First-principles data

| Formula | Space group | Case | Functional | Remark | Result | experimental value |
|---|---|---|---|---|---|---|
| thortveitite-type Ca2As2O7 | C2/m | - | GGA-PBEsol | - | lowest optical phonon at the zone centre (negative if imaginary) -79.01 cm⁻¹; mean electronic relative permittivity 3.125; long-wavelength refractive index (mean over directions) 1.768 | - |
| W2LaSi2C | P4/mmm, tetragonal | - | r²SCAN | - | resistivity from phonons at 300 K (in the basal plane) 34.84 μΩ cm; resistivity from phonons at 300 K (along c) 46.63 μΩ cm; electron-phonon coupling constant λ 0.536; electrons' mean free path at 300 K 4.603 nm | - |
| ordered Sc0.2In0.4Ga0.4N | R3m, rhombohedral | - | GGA-PBEsol | - | elastic constant C13 92.57 GPa; elastic constant C33 298.2 GPa; elastic constant C44 42.75 GPa; Poisson's ratio (Hill average) 0.330; longitudinal speed of sound in a polycrystal 6.234 km/s; transverse speed of sound in a polycrystal 3.137 km/s | - |
| GaAlIn4Sc6 | I4/mmm, tetragonal | - | r²SCAN | - | volume 21.1 Å³/atom | - |
| SiTe2 | Ibam, orthorhombic | ε_biax = -1.5% in the (001) plane | LDA | without LO-TO splitting | highest zone-center phonon 397 cm-1 | - |
| AlGaHf | Pmma, orthorhombic | - | r²SCAN | - | density of states within about 0.2 eV of the Fermi level 0.394 states/eV per atom | - |
| PdPtTa2 | Cmmm, orthorhombic | (001) biaxial strain, ε_∥ = +1.5%, ε_⊥ = 0 | GGA-PBEsol | without LO-TO splitting | highest zone-center phonon 187 cm-1 | - |
| Ag4HClBr2 | P2/m, monoclinic | - | SevenNet-0 (machine-learned potential) | - | lowest optical phonon at the zone centre (negative if imaginary) -52.11 cm⁻¹ | - |
| MgGeN2 | R3m, rhombohedral | [0001] axis strained uniaxially by +0.5% | HSE | - | computed smallest direct gap 1.508 eV; energy relative to the unstrained cell 0.279 meV/atom; uniaxial stress, positive in tension 1.513 GPa | MgGeN2 (Pna21): band gap = 4.28 eV (film, optical transmittance) |
| ordered PbHf0.5Zr0.5O3 | P1, triclinic | - | evGW0@r2SCAN | doubtful: the cells may differ in a second way, such as a distortion that only some of them made, so their differences needn't come from the stated change | computed band gap 3.41 eV | - |
| ordered Cd0.5Zn0.5PbSb2 | I-4, tetragonal | - | HISS | - | computed band gap 0.00 eV | - |
| ZnBeGe2As4 | I-4, tetragonal | - | HSE | - | computed band gap 1.29 eV | - |
| MgCa | Cmmm, orthorhombic | - | PET-OMAD-S (machine-learned potential) | - | shear modulus (Hill average) 13.83 GPa; Young's modulus (Hill average) 35.12 GPa; highest zone-centre vibration of the computed cell 202.6 cm⁻¹; Poisson's ratio (Hill average) 0.270; longitudinal speed of sound in a polycrystal 4.966 km/s; transverse speed of sound in a polycrystal 2.789 km/s | - |
| cubic BAs | F-43m, cubic | [001] axis strained uniaxially by -1% | GFN1-xTB (tight binding) | - | energy relative to the unstrained cell 1.007 meV/atom; uniaxial stress, positive in tension -2.452 GPa | - |
| ordered Ge0.5Si0.5O2 | Cmmm, orthorhombic | ε_biax = +2% in the (001) plane | r²SCAN | - | lattice constant a 6.168 Å; lattice constant b 6.235 Å; lattice constant c 2.747 Å; density 5.178 g/cm³; mean distance to the nearest neighbour 1.817 Å; shortest distance from Ge to its first shell of neighbours 1.853 Å | - |
| ordered Cd0.5Zn0.5Se | P-4m2, tetragonal | (001) biaxial strain, ε_∥ = +2%, ε_⊥ = 0 | GGA-PBEsol | doubtful | mean electronic relative permittivity 9.101; long-wavelength refractive index (mean over directions) 3.017 | - |
| Al4Ru5Ta | P4/mmm, tetragonal | - | HSE | without LO-TO splitting | highest zone-center phonon 373 cm-1 | - |
| LiS8 | C2/m | - | rVV10 | - | mean distance from the S site to its first shell of neighbours 1.928 Å | - |
| V2Zn3O8 | P-1, triclinic | - | GGA-PBEsol | - | lowest optical phonon at the zone centre (negative if imaginary) 61.72 cm⁻¹ | - |
| BiAuK2 | Cmcm, orthorhombic | - | PET-OMAD-S (machine-learned potential) | - | volume 34.2 Å³/atom | - |
| TiBaSe3 | P4mm, tetragonal | - | HSE | - | volume 25.9 Å³/atom | - |
| TiSiO4 | I41md, tetragonal | - | r²SCAN | - | formation energy -3.01 eV/atom | - |
| Bi2LuNaO6 | R3, rhombohedral | - | r²SCAN | without LO-TO splitting | highest zone-center phonon 551 cm-1 | - |
| ordered CuIn0.5Al0.5S2 | I-42m, tetragonal | [001] axis strained uniaxially by -1.5% | HISS | without LO-TO splitting | highest zone-center phonon 464 cm-1 | - |